- hexagonal cadmium(II) telluride: PBEsol+D3(BJ) calculated band gap 0.50 eV [experiment: CdTe (P63mc): band gap 1.47 eV (film, UV-Vis absorption)]
- Zr3Te2S in R32, (10-10) surface, 5.5 Å film: DFT-PBE calculated band gap 0.00 eV